[DFT-PBE] Rb2PtS2 in Immm, neutral Pt vacancy, 35-atom cell (remark: doubtful): net spin moment of the cell = 1.911 μB
[AM05] zinc-blende GaN in F-43m, Si substituting for Ga, 1 in 27 (remark: doubtful: it includes the strain energy of another functional's geometry): substitution energy = -0.1 eV
[PBE+D3(BJ)] Mo3 S4 Se2 in Cm, 2D slab, 1L nanosheet: electron affinity = 3.9 eV
[MACE-MPA-0 (machine-learned potential)] h-magnesia: volume = 11 Å³ per atom; vs experiment: MgO (Fm-3m): volume 9.35 Å³/atom (300 K, diffraction)